crystal	space group	system	measured	method	remark	result
hexagonal CdKSb	P63/mmc	-	-	PET-OMat-S (machine-learned potential)	-	atomic volume 36.5 Å3/atom
Ta5W	Cmmm	-	-	HSE06	-	formation energy -0.04 eV per atom
cubic CrMo2W	F-43m	ε_biax = -1.5% in the (001) plane	-	LAK	-	atomic volume 14.9 Å3/atom
NaAg2AlCl6	R3	-	-	PBEsol	-	lowest optical phonon frequency at Γ (imaginary shown as negative) 36.59 cm^-1; relative permittivity ε_r (electronic contribution, averaged over directions) 3.614; long-wavelength index of refraction (isotropic average) 1.901; birefringence Δn (n_e − n_o) -0.055
trigonal AgInNi2Sb	P3m1	-	-	PBEsol	-	calculated E_gap 0.00 eV
tetragonal Al2NOSc4Zr2	I4/mmm	-	-	PBEsol	without LO-TO splitting	highest phonon wavenumber at q = 0 (without LO–TO splitting) 567 cm^-1
rhombohedral AuClRb2	R-3m	-	-	LDA	-	m_h* (harmonic average over directions) 2.437 m0
SrAl2GaSi	I4mm	-	-	HSE06	without LO-TO splitting	highest phonon wavenumber at q = 0 (without LO–TO splitting) 325 cm^-1
orthorhombic MgO3Zn2	Pmn21	-	MgO3Zn2 (alloy, P63mc): band gap = 3.99 eV (film, optical transmission)	r2SCAN	-	calculated E_g (direct) 1.748 eV
KTe	Pbam	-	-	HSE06	-	calculated E_g (direct) 1.570 eV
monoclinic HfSe3Te3Zr2	Cm	-	-	r2SCAN	-	density of states N(E) averaged over approximately E_F ± 0.2 eV 0.146 states/eV per atom
rhombohedral Hf5Si	R32	at the lattice parameters of Ti5Si	-	PBEsol	-	density of states N(E) averaged over approximately E_F ± 0.2 eV 0.700 states/eV per atom
orthorhombic ordered PbGe0.5Sn0.5	Pmm2	-	-	PET-OMAD-S (machine-learned potential)	-	lowest optical phonon frequency at Γ (imaginary shown as negative) 16.87 cm^-1
tetragonal Co2MgMn	P4/mmm	ε_biax = -0.75% in the (001) plane	-	r2SCAN+rVV10	-	calculated E_gap 0.00 eV
tetragonal BaGe2Ir2La	P4mm	-	-	HSE06	doubtful: it relaxed to a cell whose proportions differ from the given one's by over 8%; without LO-TO splitting	highest phonon wavenumber at q = 0 (without LO–TO splitting) 238 cm^-1
rhombohedral ordered In0.25Ga0.75As	R3m	-	In0.25Ga0.75As (alloy, F-43m): band gap = 1.18 eV (film, strained on GaAs, optical measurement)	LDA	-	calculated E_gap 0.00 eV